formula & symmetry & case & theory & calculated band gap E$_{g}$ [eV] & experimental value \\
\hline
MnNi3Sn8 & P422 & - & BEEF-vdW & 0.00 & - \\
Zr2Co2Sn & P4/mbm & (100) surface, 3.5 Å film & HSEsol & 0.00 & - \\
AgCdInSe$_{3}$ & Cm & - & r2SCAN & 0.20 & - \\
CsCdTlCl$_{6}$ & P312 & (11$\bar{2}$0) surface plane, 13.6 Å thick film & HISS & 4.00 & - \\
HfPd2Cu & P4/mmm & (110) surface, 9.4 Å film & PBEsol & 0.00 & - \\
V$_{4}$W$_{5}$ & C2/m & (001) surface plane, 19.5 Å thick film & r2SCAN+rVV10 & 0.00 & - \\
ScCu$_{4}$P$_{2}$ & - & (11$\bar{2}$0)-oriented film, thickness ≈ 8 Å, indices referred to the ordered cell, Au substituted for the outermost Cu & LDA & 0.00 & - \\
AlGaRhRuTa$_2$ & Amm2 & - & r2SCAN & 0.00 & - \\
MgSnSb2 & I-42d & (110) surface, 4.6 Å film & HISS & 1.52 & - \\
Ba$_{3}$In$_{2}$Ge$_{2}$ & Immm & (100) surface plane, 11.2 Å thick film & MS-B86bl & 0.00 & - \\
ZrCoC & P-62m & (10-10) surface, 15.4 Å film & HSE06 & 0.00 & - \\
La3Cr2N6 & I4/mmm & (101) surface, 11.2 Å film & HISS & 0.00 & - \\
IrPt$_{3}$ & Pm$\bar{3}$m & (311) surface plane, 11.7 Å thick film & HSE06 & 0.00 & - \\
CaScNi$_{2}$Al$_{4}$ & Amm2 & (010) surface plane, 10.0 Å thick film & optPBE-vdW & 0.00 & - \\
ScZrRu$_{2}$ & Fm$\bar{3}$m & (110) surface plane, 4.5 Å thick film & WC & 0.00 & - \\
TiNiSi & P$\bar{6}$2m & - & HSE06 & 0.00 & - \\
GaB$_{4}$As$_{5}$ & Imm2 & (100) surface plane, 3.5 Å thick film & HISS & 2.41 & - \\
Ba$_{3}$Pd$_{2}$Ge$_{4}$ & C2/m & (110) surface plane, 4.0 Å thick film & HSE06 & 0.25 & - \\
Rb$_{4}$Au$_{2}$O & C2/m & (010) surface plane, 10.8 Å thick film & HSE06 & 1.62 & - \\
PdNiSn & - & (010)-oriented film, thickness ≈ 9 Å, indices referred to the ordered cell, Ag substituted for the outermost Pd & PBEsol & 0.00 & - \\
WSSe & Pnnm & - & B3PW91 & 2.03 & WSSe (P3m1): optical gap 1.89 eV (film, 1 layer, 4 K, reflectance contrast and photoluminescence) \\
BeNaAgSnSe4 & I-4 & - & N12-SX & 1.12 & - \\
AuAl & I4/mcm & (110) surface plane, 12.3 Å thick film & HSE03+SOC & 0.00 & bulk AuAl (monoclinic B31, P21/m): band gap 0 eV (metallic, no gap) \\
ScAuAg & I4mm & (110) surface, 5.0 Å film & HSE06 & 0.00 & - \\
NbW & Fd$\bar{3}$m & - & PBEsol & 0.00 & - \\
Ga$_{3}$Al$_{2}$NP$_{4}$ & Cm & (010) surface plane, 5.6 Å thick film & HISS & 1.72 & - \\
BaPb$_{3}$ & - & (0001)-oriented film, about 14 Å thick, with antimony in place of the outermost lead & HISS & 0.00 & - \\
IrGa2 & P-62m & - & HISS & 0.00 & - \\
TiPtAu & P4/nmm & (101) surface plane, 9.3 Å thick film & HSE06 & 0.00 & - \\
Pt$_{3}$Ge & I4/mcm & - & r2SCAN+SOC & 0.00 & - \\
PtAg5 & P-62m & (10-10) surface, 4.3 Å film & PBEsol & 0.00 & - \\
LaRuZn & - & (10$\bar{1}$0)-oriented film, thickness ≈ 12 Å, indices referred to the ordered cell & HSE06 & 0.00 & - \\